DFT results

[DFT (r2SCAN)] MgCdZn₄S₂Se₄ (P1, #1): E_f = -0.97 eV per atom
[DFT (r2SCAN)] Co3NiCu3 (Imm2): E_f = 0.05 eV per atom
[DFT (r2SCAN)] AuAg5 (P4/mmm): E_f = -0.03 eV per atom
[PET-MAD-S 1.6 (machine-learned potential)] RhPt₅ (P4/mmm, #123): E_f = -0.02 eV per atom
[MACE-MPA-0 (machine-learned potential)] HfTa₄Ti₃Si₄ (Amm2, #38): E_f = -0.62 eV per atom
[DFT (r2SCAN)] Ge₆SnSi₃C₆ (Pm, #6): E_f = 0.38 eV per atom
[PET-MAD-S 1.6 (machine-learned potential)] Sr₆Hg₄Sn₃Ge (C2, #5): E_f = -0.63 eV per atom
[hybrid DFT (HSE06)] Cu₄ZnAl (C2/m, #12) (remark: doubtful: it includes the strain energy of another functional's geometry): E_f = -0.14 eV per atom
[DFT-LDA] Ru2Co3Al5 (P4/mmm) (remark: doubtful: it includes the strain energy of another functional's geometry): E_f = -0.65 eV per atom
[BEEF-vdW] MoWCoNi₄Cu (I4mm, #107) (remark: doubtful: it includes the strain energy of another functional's geometry): E_f = 0.22 eV per atom
[hybrid DFT (HSE06)] Hf3TaNi2 (Fmm2) (remark: doubtful: it includes the strain energy of another functional's geometry): E_f = -0.24 eV per atom
[SevenNet-l3i5 (machine-learned potential)] SrMgNiGa (R3m, #160): E_f = -0.27 eV per atom
[r2SCAN+D3(BJ)] Te₂AsPS (C2/m, #12): E_f = 0.04 eV per atom
[DFT-LDA] Cd4S2TeSe (I-4): E_f = -0.56 eV per atom
[DFT (PBEsol)] KMgAgSe₂ (P2/c, #13): E_f = -0.88 eV per atom
[r2SCAN+SOC] In₂GaPSb₂ (I4̄m2, #119) (remark: doubtful: it includes the strain energy of another functional's geometry): E_f = -0.24 eV per atom
[DFT (r2SCAN)] HfZr₂TiS₄O₄ (C2, #5): E_f = -2.44 eV per atom
[PET-MAD-S 1.6 (machine-learned potential)] ordered Ge₀.₃₇₅Sn₀.₃₇₅Si₀.₂₅ (Cm, #8): E_f = 0.06 eV per atom
[DFT (r2SCAN)] monoclinic zinc diphosphide: E_f = -0.33 eV per atom; vs experiment: ZnP2 (phase not stated): formation enthalpy = -0.3513 eV/atom (298 K, relative to white phosphorus)
[MACE-MPA-0 (machine-learned potential)] MgCdZn₂O₄ (I4̄m2, #119): E_f = -1.65 eV per atom
[DFT (PBEsol)] C54 TiSi2 (Fddd): E_f = -0.66 eV per atom; vs experiment: formation enthalpy = -0.591 eV/atom (solute-solvent drop calorimetry)
[DFT (PBEsol)] Fe₆In₂B (P6̄2m, #189): E_f = 0.05 eV per atom
[optB86b-vdW] AgZnGa (I4mm, #107) (remark: doubtful: it includes the strain energy of another functional's geometry): E_f = 0.00 eV per atom
[PET-MAD-S 1.6 (machine-learned potential)] Ba₄IrRh₃Sb₄F₄ (I4̄2m, #121): E_f = -2.06 eV per atom
[DFT (PBEsol)] LiSnS₂ (R3̄m, #166): E_f = -0.79 eV per atom
[PET-OMat-S (machine-learned potential)] IrCo₂Al₄ (R3̄m, #166): E_f = -0.59 eV per atom
[PET-OMAD-S (machine-learned potential)] CuZnAs (F4̄3m, #216): E_f = -0.04 eV per atom
[PET-MAD-S 1.6 (machine-learned potential)] AgHg₂InSe₄ (I4̄2m, #121): E_f = -0.39 eV per atom
[DFT (r2SCAN)] Zr₆AlCrO₂ (Amm2, #38): E_f = -1.23 eV per atom
[PET-OMAD-S (machine-learned potential)] ordered InSe₀.₂₅S₀.₇₅, two-dimensional crystal: E_f = -0.51 eV per atom
[DFT (PBEsol)] Ga₆As₄PSb (P1, #1): E_f = -0.15 eV per atom
[HSE06+D3(BJ)] HfZrS2Te2 (Cm), sheet, 1 layer (remark: doubtful: it includes the strain energy of another functional's geometry): E_f = -1.27 eV per atom